DFT results

ordered ZnSe0.5Te0.5 (No. 156) by SCAN => volume per atom 25 Å^3/atom
rhombohedral potassium niobate (No. 160) by optB88-vdW (remark: without LO-TO splitting) => highest phonon wavenumber at q = 0 (without LO–TO splitting) 573 cm-1 [expt.: highest zone-centre phonon 600 cm⁻¹ (A1(TO) frequency)]
TiIr3Al8 (Cmmm) by GGA-PBEsol => calculated VBM–CBM gap 0.0 eV
platinum disulfide (No. 164) by LDA => volume per atom 16 Å^3/atom [expt.: volume 18.26 Å³/atom (diffraction)]